Simulation summary

Q: What does DFT (r2SCAN) give for P(Ti)[0] in Zn3AgTiP4 [P-43m, cubic] (36-atom supercell)?
A: The mean outward shift of the defect site's first shell of neighbours is -0.130 Å and the largest shift of a host atom is 0.139 Å.

Task: estimate the PBEsol+D3(BJ) result for v(Zn)[0] in zinc-blende ZnS [F-43m, cubic] (32-atom supercell) (remark: doubtful: the moment doesn't fit the electron count, so bands are partly filled on this k-mesh).
Answer: calculated widest gap near the Fermi level 2.383 eV and calculated gap between filled and empty levels 0.000 eV
When undoped ZnS (sphalerite, F-43m) is measured, the band gap is 3.7 eV (0 K).

Q: What does r²SCAN+D3(BJ) give for wolframite-type scandium tantalate(010) [P2/c, monoclinic] (11.3-Å-thick slab)?
A: The surface energy is 1.25 J/m2.

Task: estimate the DFT (r2SCAN) result for TiHfSi2(010) [Pmc2_1, orthorhombic] (15.4-Å-thick slab) (remark: doubtful: it includes the strain energy of another functional's geometry).
Answer: surface energy 2.52 J/m2

Q: What does HSE06@PBE give for cubic cadmium selenide [F-43m, cubic]?
A: The calculated smallest direct gap is 1.315 eV.
In experiments on CdSe (F-43m), the band gap is 1.7 eV (sphalerite, 300 K, direct).

Task: estimate the HSE06@PBE result for v(O)[0] in Ca3GeO [Imma, orthorhombic] (30-atom supercell).
Answer: calculated widest gap near the Fermi level 0.849 eV and calculated gap between filled and empty levels 0.849 eV
In the lab, Ca3GeO (Imma) shows an optical gap of 0.8 eV (from a Tauc plot for a direct gap, at room temperature, by diffuse reflectance, on a pressed powder).

Task: estimate the DFT (PBEsol) result for PdPt3Si4 [Pm, monoclinic] (ε_biaxial = +1%, strain plane (010) in the ordered-cell basis).
Answer: density of states within about 0.4 eV of the Fermi level 0.253 states/eV per atom

Q: What does SevenNet-l3i5 (machine-learned potential) give for Hg(Tl) in TlMg2Ba [Fm-3m, cubic] (sublattice concentration 1/8)?
A: The substitution energy is -0.12 eV.

Q: What does DFT (PBE) give for titanium(10-10) [P6/mmm, hexagonal] (6.6-Å-thick slab)?
A: The mean distance to the nearest neighbour is 2.593 Å, the distance between the film's outermost nuclei is 4.897 Å and the shortest distance between two atoms is 2.534 Å.

Q: What does MACE-MPA-0 (machine-learned potential) give for Ag(Hg) in HgCu2Br4 [I-42m, tetragonal] (sublattice concentration 1/5)?
A: The substitution energy is -0.08 eV.

Q: What does DFT (r2SCAN) give for Sb(S) (next to 2 Mo and 1 Re) in ReMoS2Te2 [Imm2, orthorhombic] (Sb doping level: 25%)?
A: The lattice constant a is 7.074 Å, the lattice constant b is 7.408 Å, the lattice constant c is 10.38 Å, the mean distance from the doped site to its 3 nearest neighbours is 2.670 Å and the change in volume per atom is 2.146 %.

Q: What does PET-OMat-S (machine-learned potential) give for Zn(Pd)[0] (site 1 of 2) in ZnPd2 [Pnma, orthorhombic] (24-atom cell, Pd-rich growth conditions)?
A: The formation energy is 1.37 eV.

Task: estimate the hybrid DFT (HSE06) result for an atomically thin sheet of H4MgMnO4 (remark: not the ground state).
Answer: electron affinity 1.28 eV

Task: estimate the DFT (PBEsol) result for SnGeSi2O8 [P1, triclinic].
Answer: density 3.364 g/cm³, mean distance to the nearest neighbour 1.683 Å, lattice constant a 5.037 Å, lattice constant b 5.038 Å, lattice constant c 7.305 Å and mean distance from Ge to its 4 nearest neighbours 1.752 Å

Q: What does DFT (PBEsol) give for NiIrGe [P4/nmm]?
A: The volume is 13.1 Å³/atom.

Task: estimate the DFT (r2SCAN) result for Al3GaPAs3(010) [Cm, monoclinic] (8.0-Å-thick slab).
Answer: electron affinity 4.15 eV